alpha-molybdenum trioxide
functional: r2SCAN+U
volume: 13.0 Å3/atom
observed: volume 12.69 Å³/atom (diffraction)